Formula & Space group & Case & Functional & Remark & Result & experimental value \\
\hline
monoclinic NbGaO4 & C2/m, #12 & +1.5% (001) biaxial strain & DFT-PBEsol & without LO-TO splitting & highest zone-center phonon frequency 901 cm-1 & - \\
monoclinic Ba8Si3GeO16 & Pm, #6 & - & DFT-r2SCAN & doubtful & hole mass (harmonic mean over directions) 3.138 m_e & - \\
TiAu2 & I4/mmm & +1.2% biaxial strain in the (100) plane & AM05 & - & density of states within about 0.2 eV of the Fermi level 0.709 states/eV per atom; mean Fermi velocity 1.987 10⁵ m/s; spin polarisation near the Fermi level 19.39 %; largest spin moment on one atom 0.237 μB & - \\
monoclinic TlAgTe2 & C2/m, #12 & - & r²SCAN+SOC & - & density of states within about 0.4 eV of the Fermi level 0.624 states/eV per atom & - \\
Ge2In2S5 & P-3m1 & - & r²SCAN+rVV10 & - & lowest optical phonon at the zone centre (negative if imaginary) 34.34 cm⁻¹ & - \\
orthorhombic Ti2MgO5 & Pmmn, #59 & - & BEEF-vdW & - & volume 12.6 Å³/atom & Ti2MgO5 (Cmcm): volume 11.37 Å³/atom (diffraction) \\
Pd2PtAg & P4/mmm & - & SevenNet-0 (machine-learned potential) & - & volume 16.1 Å³/atom & - \\
rhombohedral Rb2CsAsF6 & R3, #146 & with the lattice vectors of CsRb2SbF6 & DFT-PBEsol & - & lowest optical phonon at the zone centre (negative if imaginary) 53.29 cm⁻¹ & - \\
rhombohedral ZnHg4S3Se2 & R3m, #160 & - & Stillinger-Weber (force field) & - & bulk modulus 66 GPa & - \\
cubic AlNi4Ge3 & Im-3m, #229 & - & DFT (LDA) & - & density of states within about 0.4 eV of the Fermi level 0.400 states/eV per atom; shear modulus (Hill average) 33.98 GPa; Young's modulus (Hill average) 95.61 GPa; energy of mixing from NiAl and NiGe in the Pm-3m structure 1.171 meV/atom; Poisson's ratio (Hill average) 0.407; longitudinal speed of sound in a polycrystal 5.105 km/s & - \\
orthorhombic Sn2CdPbTe4 & Pmmm, #47 & - & PET-MAD-S 1.6 (machine-learned potential) & - & volume 32.0 Å³/atom & - \\
trigonal WNiTe & P3m1, #156 & - & BEEF-vdW & - & formation energy 0.63 eV/atom & - \\
hexagonal Al3PAs2 & P63mc, #186 & - & DFT-PBEsol & - & hole mass (harmonic mean over directions) 0.318 m_e; shear modulus (Hill average) 40.02 GPa; Young's modulus (Hill average) 102.3 GPa; elastic constant C11 136.1 GPa; elastic constant C12 53.93 GPa & - \\
NaBeP & P-6m2 & - & DFT-HSE06 & - & calculated smallest direct gap 2.271 eV & - \\
CsKH2 & R3m & on the lattice of CsRbH2 & B3LYP & - & calculated band gap 4.10 eV & - \\
tetragonal ZrScSi2Sb2 & P4mm, #99 & - & PET-MAD-S 1.6 (machine-learned potential) & - & formation energy -0.57 eV/atom & - \\
monoclinic BiLaO2Se & P21/m, #11 & uniaxial strain ε = -3% along [001] & DFT-HSE06 & - & calculated smallest direct gap 3.449 eV & - \\
In3BP4 & Pmm2 & - & DFT (LDA) & - & calculated smallest direct gap 0.414 eV & - \\
tetragonal BiMgRb & P4/nmm, #129 & - & PET-OMat-S (machine-learned potential) & - & lowest optical phonon at the zone centre (negative if imaginary) 48.89 cm⁻¹; mean lattice thermal conductivity at 300 K 1.775 W/(m K); lattice thermal conductivity across the c axis at 300 K 2.331 W/(m K); lattice thermal conductivity along the c axis at 300 K 0.661 W/(m K); mean lattice thermal conductivity at 300 K with a single isotope of each element 1.805 W/(m K) & - \\
VWO2 & R-3m & - & DFT-r2SCAN & without LO-TO splitting & highest zone-center phonon frequency 605 cm-1 & - \\
Mg2PtPd & P4/mmm & - & HSE12s & without LO-TO splitting & highest zone-center phonon frequency 320 cm-1 & - \\
tetragonal GaY2 & I4/mmm, #139 & - & optPBE-vdW & - & lowest optical phonon at the zone centre (negative if imaginary) 97.03 cm⁻¹ & - \\
cubic GaNi3 & Pm-3m, #221 & - & DFT-PBEsol & - & net magnetic moment 0.19 μB/atom & GaNi3 (Pm-3m): saturation moment per atom 0.122 μB (doped with 1 at.% Fe; printed per Fe atom, magnetization) \\
monoclinic Al2In4NSb5 & Pm, #6 & - & mBEEF & - & calculated band gap 0.00 eV & - \\
tetragonal GaBiO2S & P4mm, #99 & - & DFT-HSE06 & - & calculated smallest direct gap 3.418 eV; hole mass (harmonic mean over directions) 0.686 m_e & - \\
orthorhombic ordered ZnTe0.75Se0.25 & Amm2, #38 & - & DFT-r2SCAN & without LO-TO splitting & highest zone-center phonon frequency 202 cm-1 & - \\
rhombohedral Zn2Mg3SeTe4 & R3m, #160 & - & DFT-r2SCAN & - & volume 30.3 Å³/atom & - \\
orthorhombic Pt4VMnNb2 & Cmmm, #65 & - & AM05 & - & calculated band gap 0.00 eV & - \\
Ta3TiV2N6 & P-6 & - & DFT-r2SCAN & - & phonon-limited resistivity at 300 K 25.8 μΩ cm & - \\
rhombohedral AlInSc2N4 & R-3m, #166 & - & DFT (LDA) & - & calculated smallest direct gap 1.955 eV & - \\
CrGa2S4 & P-3m1 & - & DFT-r2SCAN & - & density of states within about 0.2 eV of the Fermi level 0.507 states/eV per atom; spin polarisation near the Fermi level 78.14 %; largest spin moment on one atom 3.643 μB & - \\
LaTiPd2 & P4/mmm & on the lattice of LaScPd2 & DFT-HSE06 & doubtful & mean Fermi velocity 4.300 10⁵ m/s & - \\